Simulation summary

| Crystal | Symmetry | System | Theory | Average volume per atom [Å³ per atom] | experiment |
|---|---|---|---|---|---|
| Hg2Mg2S3Se | P3m1 | - | PBEsol | 24.8 | - |
| orthorhombic indium monoselenide (InSe) | Pnma, orthorhombic | - | LDA | 25.0 | - |
| MnCu₂Al Heusler alloy | - | - | r2SCAN | 13.0 | volume = 13.17 Å³/atom (diffraction) |
| tetragonal SiAl₂ | I4/mmm, tetragonal | - | PBEsol | 15.4 | - |
| cubic rubidium lead iodide (RbPbI₃) | Pm-3m, cubic | at a pressure of 2 GPa | PBE | 47.1 | - |
| rhombohedral ordered Sn₀.₂₅Si₀.₇₅O₂ | R3m, rhombohedral | at a pressure of 5 GPa | PET-OMat-S (machine-learned potential) | 19.0 | - |
| HfMoO5 | Pmn21 | at 4 GPa | PBEsol | 13.7 | - |
| trigonal ordered Ge₀.₆₂₅Si₀.₃₇₅ | P3m1, trigonal | at a pressure of 4 GPa | GFN1-xTB (tight binding) | 22.3 | - |
| tetragonal hafnium oxide | - | at a pressure of 8 GPa | BLYP | 11.3 | HfO2 (P21/c) at ambient pressure: volume = 11.53 Å³/atom (diffraction) |
| monoclinic HfZrTi₂O₈ | C2/m, monoclinic | - | r2SCAN | 11.5 | - |
| hexagonal Ru₅Pt₃ | P-6m2, hexagonal | +2.4% (0001) biaxial strain | r2SCAN | 14.7 | - |
| B1 lead telluride | - | - | PBE+SOC | 35.8 | volume = 33.90 Å³/atom (diffraction) |
| B2 rhodium aluminide | - | at a pressure of 7.5 GPa | LDA | 12.5 | - |
| tetragonal PbSnSSe | P4/mmm, tetragonal | uniaxially strained by -1% along [110] | LAK | 28.6 | - |
| Ag2H2PCl | Amm2 | at 3 GPa | LDA | 12.9 | - |
| monoclinic MnVAs₂Br₂ | Pm, monoclinic | - | PBEsol | 20.1 | - |
| T′-La2PdO4 | I4/mmm | at 2 GPa | PET-OMat-S (machine-learned potential) | 14.9 | La2PdO4 (I4/mmm) at ambient pressure: volume = 14.82 Å³/atom (diffraction) |
| AgAu3O8 | Amm2 | - | rev-vdW-DF2 | 13.3 | - |
| rhombohedral TaW | R-3m, rhombohedral | - | PBEsol | 17.1 | - |
| monoclinic CdZn₂O₃ | Cm, monoclinic | - | PBE | 13.8 | - |
| Na3In2CoO6 | C2/m | - | PET-OMAD-S (machine-learned potential) | 11.4 | - |
| HfZrC2O8 | I-4m2 | at 3 GPa | SevenNet-0 (machine-learned potential) | 9.6 | - |
| rhombohedral lanthanum ferrite | R-3c, rhombohedral | NM calculation | SCAN | 11.0 | LaFeO3 (Pnma): volume = 12.14 Å³/atom (275 K, diffraction) |
| FeAu2Ni4 | R-3m | - | MACE-MPA-0 (machine-learned potential) | 13.5 | - |